## BaPt4Sb6 (C2/c)
r²SCAN+rVV10 results
calculated smallest direct gap: 0.24 eV
calculated electronic band gap Eg with SOC included: 0.18 eV

## V₃S₄ (P6₃/m, hexagonal)
HSE06 results
calculated smallest direct gap: 1.15 eV

## CoBa₂O₄ (Pnma, orthorhombic)
HSE06 results
calculated smallest direct gap: 3.19 eV

## Sn4Se3S (Pm)
HSE06 results
calculated smallest direct gap: 1.35 eV
calculated electronic band gap Eg with SOC included: 0.96 eV
calculated lowest direct bandgap including spin-orbit interaction: 1.29 eV
measured: Sn4Se3S (alloy, Pnma): band gap = 0.99 eV (77 K)

## CeAgRbBr₆ (P-31c, trigonal)
r²SCAN+rVV10 results
calculated smallest direct gap: 0.71 eV

## K8Br5Cl3 (R-3m)
HSE06 results
calculated smallest direct gap: 5.82 eV
calculated electronic band gap Eg with SOC included: 5.65 eV
calculated lowest direct bandgap including spin-orbit interaction: 5.65 eV

## PuRa₃Se₇ (Imm2, orthorhombic)
r²SCAN+rVV10 results
calculated smallest direct gap: 0.70 eV
calculated electronic band gap Eg with SOC included: 0.68 eV

## In₃I₂Cl (I4/mmm, tetragonal)
HSE06 results
calculated smallest direct gap: 1.37 eV
calculated electronic band gap Eg with SOC included: 1.32 eV
calculated lowest direct bandgap including spin-orbit interaction: 1.32 eV

## SnBaRb₂Se₄ (I-42m, tetragonal)
HSE06 results
calculated smallest direct gap: 2.80 eV
calculated electronic band gap Eg with SOC included: 2.67 eV
calculated lowest direct bandgap including spin-orbit interaction: 2.67 eV

## C₄H₅N₃O₂ (P2₁/c, monoclinic)
HSE06 results
calculated smallest direct gap: 5.18 eV
calculated electronic band gap Eg with SOC included: 5.18 eV

## SrWON2 (P21/c)
r²SCAN results
calculated smallest direct gap: 1.30 eV
calculated electronic band gap Eg with SOC included: 1.22 eV

## ScMnNaF₆ (P4₂nm, tetragonal)
r²SCAN+U results
calculated smallest direct gap: 4.80 eV